First-principles data

DFT-PBE run on V4Cu2O11 (#12) finished: cell volume per atom = 11.5 Å³/atom
PBE+U run on CrCoCsF7 (#63) finished: cell volume per atom = 15.9 Å³/atom
DFT-PBEsol run on In2BAs3 (P3m1), +1% uniaxial strain along [0001] finished: cell volume per atom = 23.2 Å³/atom
Stillinger-Weber (force field) run on ZnCdS2 (#46), -1.5% biaxial strain parallel to (100) finished: cell volume per atom = 21.8 Å³/atom
SevenNet-0 (machine-learned potential) run on manganese sulfate (MnSO4) (#63) finished: cell volume per atom = 12.7 Å³/atom; vs experiment: volume = 12.09 Å³/atom (diffraction)
PET-OMat-S (machine-learned potential) run on AlIn2Sb3 (#119), -0.5% biaxial strain parallel to (001) finished: cell volume per atom = 34.1 Å³/atom
SevenNet-0 (machine-learned potential) run on copper(I) bromide (CuBr) (#186) finished: cell volume per atom = 23.1 Å³/atom; vs experiment: volume = 23.77 Å³/atom (diffraction)
DFT-PBEsol run on GeSi4 (R3m), +1% biaxial strain in the (10-10) plane finished: cell volume per atom = 20.8 Å³/atom
DFT (LDA) run on cubic perovskite SRO (remark: doubtful) finished: cell volume per atom = 11.6 Å³/atom; vs experiment: SrRuO3 (Pnma): volume = 12.08 Å³/atom (diffraction)
MACE-MPA-0 (machine-learned potential) run on Sn2Ti2YSb (#99), external pressure of 2 GPa finished: cell volume per atom = 23.8 Å³/atom
DFT (r2SCAN) run on PtRbCsI6 (#216), -1.6% biaxial strain parallel to (111) finished: cell volume per atom = 41.0 Å³/atom
SevenNet-0 (machine-learned potential) run on Sr2CuSbO6 (Fm-3m) finished: cell volume per atom = 12.8 Å³/atom
DFT-PBE run on SnGe3SeSTe2 (#6) finished: cell volume per atom = 26.9 Å³/atom
RPBE run on Cd2SSe (#115), +3% biaxial strain parallel to (001) finished: cell volume per atom = 29.3 Å³/atom
DFT-PBEsol run on PdNi2 (#187) finished: cell volume per atom = 12.0 Å³/atom
DFT-PBEsol run on NbTaCN (#160) finished: cell volume per atom = 10.8 Å³/atom
PET-MAD-S 1.6 (machine-learned potential) run on ZnCdSSe (#25), +1.6% axial strain in the [001] direction finished: cell volume per atom = 24.0 Å³/atom
r²SCAN+rVV10 run on CuAu-ordered silver indium selenide finished: cell volume per atom = 27.6 Å³/atom; vs experiment: AgInSe2 (I-42d): volume = 27.27 Å³/atom (diffraction)
PBE+D3(BJ) run on TiSn3S7Se (P3m1), -1.6% uniaxial strain along [1-100] finished: cell volume per atom = 21.9 Å³/atom
GFN1-xTB (tight binding) run on Ga2PAs (#8), +1.2% biaxial strain parallel to (010) finished: cell volume per atom = 24.8 Å³/atom
DFT (r2SCAN) run on Sn3TiS8 (#166), +1% axial strain in the [1-100] direction finished: cell volume per atom = 23.0 Å³/atom
DFT (LDA) run on InB3N2P2 (P-6m2) finished: cell volume per atom = 14.4 Å³/atom
MACE-MPA-0 (machine-learned potential) run on Pd2GeSi (#26) finished: cell volume per atom = 15.5 Å³/atom
TPSS run on Sr2ZrTiO6 (Amm2) (remark: doubtful) finished: cell volume per atom = 13.3 Å³/atom
DFT-PBEsol run on Ni2PtCo (#65) finished: cell volume per atom = 11.8 Å³/atom
rigid-ion Morse (force field) run on MgZn4O5 (I-4m2), -0.75% uniaxial strain along [001] finished: cell volume per atom = 11.7 Å³/atom
DFT-PBEsol run on KScRu2O6 (P4/mmm) finished: cell volume per atom = 11.3 Å³/atom
PBE+D3(BJ) run on zinc hexafluorostannate (ZnSnF6) (#6), -1% biaxial strain parallel to (100) finished: cell volume per atom = 13.1 Å³/atom; vs experiment: unstrained ZnSnF6 (R-3): volume = 13.55 Å³/atom (diffraction)
DFT (LDA) run on PdNi3Si4 (Pm), +2% biaxial strain in the (001) plane finished: cell volume per atom = 12.5 Å³/atom
WC run on Mn2Mg2SeTe3 (#156) (remark: not the ground state) finished: cell volume per atom = 23.9 Å³/atom
MACE-MPA-0 (machine-learned potential) run on AlNiCo (#156), -1.5% biaxial strain parallel to (10-10) finished: cell volume per atom = 11.7 Å³/atom
DFT-PBEsol run on Hf2CN (#166), +2% biaxial strain parallel to (11-20) finished: cell volume per atom = 12.1 Å³/atom